Calculated properties

compound & symmetry & functional & remark & volume [Å³ per atom] & experiment \\
\hline
LiFeF$_{4}$ & Cmmm & DFT-PBE & not the ground state & 11.4 & - \\
ordered InBr$_{0.5}$I$_{0.5}$ & Amm2 & DFT-PBEsol & - & 32.3 & - \\
GeBiInTe4 & R3m & optB88-vdW & - & 33.4 & - \\
CdGePAs & R3m & SevenNet-l3i5 (machine-learned potential) & - & 25.7 & - \\
GaAlPSb & P3m1 & DFT-PBEsol & - & 24.5 & - \\
zinc-blende CdSe & - & PET-OMat-S (machine-learned potential) & - & 29.9 & CdSe (P63mc): volume = 28.05 Å³/atom (diffraction) \\
Cs$_{2}$SnGeCl$_{6}$ & P4/mmm & DFT-PBEsol & - & 31.0 & - \\
YSc$_{4}$In$_{3}$N$_{8}$ & Pm & DFT-PBEsol & - & 12.1 & - \\